Simulation summary

crystal; symmetry; theory; result; observed
WIr3; Pm-3m, cubic; PBE; volume 15 Å³/atom; WIr3 (P63/mmc): volume 14.35 Å³/atom (diffraction)
Sr4V3O9; Immm, orthorhombic; PBE; "density 5.11 g/cm³; energy above competing phases 27 meV/atom; cohesive energy 5.82 eV/atom; states at Fermi level 0.30 per eV per atom"; -
tetragonal lithium lutetium fluoride; -; r2SCAN; "density 6.20 g/cm³; cohesive energy 5.55 eV/atom"; density 6.186 g/cm³ (scheelite, 300 K)
strontium dichromate; P42/nmc, tetragonal; r2SCAN; formation energy -2.2 eV/atom; -